Simulation summary

HfGeO₄ (I4₁/amd, tetragonal)
functional: MACE-MPA-0 (machine-learned potential)
elastic tensor component C44: 74.17 GPa
frequency of the highest optical mode at Γ in the computed cell: 867.2 1/cm
Poisson's ratio from the Hill-averaged bulk and shear moduli: 0.329
longitudinal wave speed cL in a polycrystal: 6.399 km/s
transverse sound velocity vt of the polycrystalline aggregate: 3.232 km/s
θD^el: 473.1 K

YAlN₂ (P3m1, trigonal), (101̄0)-plane biaxial strain: -1%
functional: r²SCAN
remark: without LO-TO splitting
top zone-centre optical mode: 736 1/cm

Be₂Nb (P6/mmm, hexagonal)
functional: LAK
heat of formation: -0.24 eV per atom
experimental value: Be2Nb (Fd-3m): formation enthalpy -14.6 kcal/mol (298 K)

CaPbSe2 (P4/mmm)
functional: RPA@r²SCAN
heat of formation: -1.45 eV per atom

RbNaAuSb (Ama2, orthorhombic)
functional: r²SCAN
remark: doubtful
static dielectric constant κ: 15.4

In₄AlAs₂Sb₃ (Cm, monoclinic)
functional: HSE06
heat of formation: -0.28 eV per atom

Sn₅GeSi₃C₃ (Cm, monoclinic)
functional: PBEsol
remark: doubtful: it relaxed to a cell whose proportions differ from the given one's by over 8%
calculated bandgap: 0.00 eV

CaTiPt₂Ge (I4̄m2, tetragonal)
functional: PET-OMat-S (machine-learned potential)
elastic tensor component C44: 31.65 GPa
Poisson's ratio from the Hill-averaged bulk and shear moduli: 0.390
longitudinal wave speed cL in a polycrystal: 3.892 km/s
transverse sound velocity vt of the polycrystalline aggregate: 1.654 km/s
θD^el: 207.0 K

TaPd6Al (P4/mmm)
functional: PET-OMat-S (machine-learned potential)
mean atomic volume: 15.2 Å³ per atom

Rb2AsOF5 (I4mm), +1% biaxial strain in the (110) plane
functional: r²SCAN
static dielectric constant κ: 5.0

Ga₃C (R3̄m, rhombohedral)
functional: PBEsol
mean atomic volume: 14.1 Å³ per atom

AlInO₂ (I4mm, tetragonal), -1% uniaxial strain parallel to [110]
functional: r²SCAN
lowest optical-branch frequency at the BZ center (negative for an imaginary mode): 205.9 1/cm
mean clamped-ion dielectric constant: 4.483
isotropically averaged refractive index n(λ → ∞): 2.117

HgBe2SSe2 (P3m1)
functional: PET-MAD-S 1.6 (machine-learned potential)
K0: 63 GPa

Hf₃N₄ (R3̄m, rhombohedral)
functional: DD-r²SCANH
calculated min. direct gap: 2.541 eV
experimental value: Hf3N4 (I-43d): band gap 2.05 eV (soft X-ray absorption and emission spectroscopy)

SiTe₂ (Ibam, orthorhombic)
functional: RPA@r²SCAN
heat of formation: -0.07 eV per atom

BaYCuS₃ (Cmcm, orthorhombic), +2.25% [001]/[010] shear strain
functional: PBEsol
remark: without LO-TO splitting
top zone-centre optical mode: 319 1/cm

CsK₂Au₃ (P4/mmm, tetragonal)
functional: PBEsol
lowest optical-branch frequency at the BZ center (negative for an imaginary mode): 18.01 1/cm

MgPbHg₂S₄ (I4̄2m, tetragonal)
functional: HISS
calculated bandgap: 1.78 eV

Sc₂CuPd (Fm3̄m, cubic), fixed Sc₂PtPd cell
functional: r²SCAN
electronic DOS in a window of about ±0.2 eV centered on the Fermi energy: 0.683 states/eV per atom
average vF: 5.383 10⁵ m/s
intraband plasma frequency ωp (isotropic average): 5.803 eV
direction-averaged resistivity scaling figure of merit (ρ0λ): 8.643 10⁻¹⁶ Ω m²

LuMoN₃ (Ama2, orthorhombic)
functional: PET-OMat-S (machine-learned potential)
remark: without LO-TO splitting
top zone-centre optical mode: 893 1/cm

Zn₂AlPN₄ (I4̄, tetragonal)
functional: PBEsol
mean atomic volume: 10.3 Å³ per atom

ScGeS (P4/nmm, tetragonal)
functional: PBEsol
ρ(300 K): 21.5 uOhm cm

SrCN2 (C2/m)
functional: r²SCAN
K0: 62 GPa

NaAs3 (R-3m)
functional: PBEsol
lowest optical-branch frequency at the BZ center (negative for an imaginary mode): -84.19 1/cm

fluorite-type PtIn₂, (111)-plane biaxial strain: +1.2%
functional: HSE06
lowest optical-branch frequency at the BZ center (negative for an imaginary mode): 128.7 1/cm

Ti₃Au (I4/mmm, tetragonal)
functional: PBEsol
electronic DOS in a window of about ±0.2 eV centered on the Fermi energy: 1.392 states/eV per atom
intraband plasma frequency ωp (isotropic average): 3.782 eV
ab-plane unscreened plasma frequency: 4.167 eV
ħω_p,c: 2.860 eV
direction-averaged resistivity scaling figure of merit (ρ0λ): 9.055 10⁻¹⁶ Ω m²
in-plane ρλ product: 7.836 10⁻¹⁶ Ω m²

Li₂Cu₂SeTe (P6̄m2, hexagonal)
functional: HSE06
D_calc: 5.143 g/cm³
mean nearest-neighbor separation: 2.633 Å
unit cell dimension a: 4.244 Å
unit-cell edge length c: 7.193 Å
⟨d⟩ from the Li site to its 12 NNs: 3.040 Å

27R-SiC (R3m, rhombohedral), +1.6% (0001) biaxial strain, out-of-plane dimension fixed
functional: r²SCAN
E_strain: 10.08 meV/atom
average in-plane normal stress (+ tensile, − compressive): 9.435 GPa

Zr₂RhHg (P4/mmm, tetragonal)
functional: LDA
electronic DOS in a window of about ±0.2 eV centered on the Fermi energy: 1.367 states/eV per atom
average vF: 2.652 10⁵ m/s

RbNa2CuSe2 (I4mm)
functional: r²SCAN
heat of formation: -1.01 eV per atom

Sc2In2BN5 (R3m)
functional: PET-OMat-S (machine-learned potential)
remark: without LO-TO splitting
top zone-centre optical mode: 646 1/cm

Li3Ga (Fm-3m), -2.4% biaxial strain in the (110) plane
functional: r²SCAN
mean atomic volume: 15.3 Å³ per atom